Simulation summary

monoclinic CdMnSe2 [#6], (100) plane strained biaxially by +3%, remaining dimensions unchanged by PBE0 -> total magnetic moment per atom 0.00 μB/atom
Ni5Pd3 [I4/mmm], +0.5% biaxial strain in the (001) plane by PBEsol -> total magnetic moment per atom 0.58 μB/atom
CdVO3 [Cmcm] by vdW-DF -> total magnetic moment per atom 0.20 μB/atom [expt.: CdVO3 (Pnma): net moment 0.2 μB/atom (roughly, at 2 K, by SQUID magnetometry, on a polycrystal)]
trigonal TiVCl6 [#162], -1.6% strain applied along the [0001] axis by vdW-DF-cx -> total magnetic moment per atom 0.23 μB/atom
cubic CoCdCr4O8 [#216], at the lattice parameters of CoZnCr4O8 by HSE06 -> total magnetic moment per atom 1.07 μB/atom
orthorhombic V9Au2Al [#47] by PBE -> total magnetic moment per atom 0.15 μB/atom
trigonal TiSi2C2Sn [#156] by TPSS -> total magnetic moment per atom 0.06 μB/atom
HfVSe4 [P-3m1], +2% biaxial strain in the (0001) plane by r2SCAN -> total magnetic moment per atom 0.19 μB/atom
MnFeBr4, sheet, +4% uniaxial strain in its plane, at right angles to a shortest lattice vector, other dimensions held by r2SCAN -> total magnetic moment per atom 1.50 μB/atom
rhombohedral Al4Cr3C6 [#166], at the lattice parameters of Al4Ta3C6 by PBE -> total magnetic moment per atom 0.43 μB/atom
orthorhombic Ni3PbTeO8 [#43] by PBE+U -> total magnetic moment per atom 0.00 μB/atom
tetragonal Be12V [#139] by r2SCAN+rVV10 -> total magnetic moment per atom 0.05 μB/atom
NbVO4 [Cmmm], +2.25% uniaxial strain along [001], other dimensions held by PBEsol -> total magnetic moment per atom 0.31 μB/atom
L12 Fe3Pt [Pm-3m] by RPBE -> total magnetic moment per atom 2.17 μB/atom [expt.: saturation moment per atom 2.24 μB (Cu3Au type, 0 K, ordered state)]
FeCu3 [P4/mmm], +2.4% biaxial strain in the (001) plane, other dimensions held by PBEsol -> total magnetic moment per atom 0.00 μB/atom
cubic La2FeAlO6 [#225], under 3 GPa by PBEsol (remark: doubtful: the cells may be in different spin or electronic states, so their differences needn't come from the stated change) -> total magnetic moment per atom 0.33 μB/atom
orthorhombic LiEuSb [#62] by PBE+U -> total magnetic moment per atom 2.33 μB/atom
Fe3NiN [Pm-3m] by PBE -> total magnetic moment per atom 1.48 μB/atom [expt.: saturation moment per atom 1.43 μB (powder)]
CoBr2 [P-3m1] by LDA -> total magnetic moment per atom 1.00 μB/atom
orthorhombic La3VO6 [#36] by PBE+U -> total magnetic moment per atom 0.20 μB/atom
Sr2TiMnO6 [P4/mmm] by SCAN (remark: not the ground state) -> total magnetic moment per atom 0.30 μB/atom
tetragonal CoCu [#129] by WC -> total magnetic moment per atom 0.73 μB/atom
T′-Pr2CuO4 [I4/mmm], +0.8% biaxial strain in the (001) plane by PBE -> total magnetic moment per atom 0.50 μB/atom
monoclinic CoCr2VO6 [#5] by PBE+U -> total magnetic moment per atom 0.00 μB/atom